Simulation summary

According to HSE06, pyrite-type ZnS₂ has a theoretical band gap of 2.5 eV. Measurements on it find a band gap of 2.7 eV. At the WC level, Ba1 Mg2 O8 P2 in R3̄, no. 148 (remark: doubtful: it includes the strain energy of another functional's geometry) shows a formation energy of -2.8 eV/atom. According to rVV10, Ti3S2Se4 in P-3m1 has an elastic constant C33 of 46.44 GPa, an elastic constant C44 of 13.60 GPa and a Poisson's ratio (Hill average) of 0.247. At the MS0 level, AlAsO4 in I41/amd (remark: doubtful) shows a hole mass (harmonic mean over directions) of 1.634 m_e. According to r2SCAN, Be2 Cd1 Cs1 O4 Rb1 in Cm, no. 8 has a mean electron effective mass of 0.41 m_e. At the PET-OMat-S (machine-learned potential) level, Ca1 Ru1 Sc2 in P4/mmm, no. 123 (remark: without LO-TO splitting) shows a highest zone-center phonon frequency of 272 cm-1. According to r2SCAN, ordered Cs₀.₅Na₀.₅MgAs in P4mm, no. 99 (remark: doubtful) has a mean electronic relative permittivity of 6.198 and a long-wavelength refractive index (mean over directions) of 2.490. According to r²SCAN+D3(BJ), AgNCO in Cmcm (-1% biaxial strain in the (100) plane) has a lattice constant a of 3.810 Å, a lattice constant b of 10.81 Å, a lattice constant c of 5.764 Å, a density of 4.193 g/cm³, a mean distance to the nearest neighbour of 1.433 Å and a shortest distance from O to its first shell of neighbours of 1.230 Å. Measurements on AgNCO (Cmcm) find a = 3.88, b = 10.752, c = 5.804 Å (crystal structure redetermination, on the paper's own axes). Measurements on unstrained AgNCO (orthorhombic, Cmcm) find a density of 4.107 g/cm³ (single crystal, X-ray density, X-ray diffraction).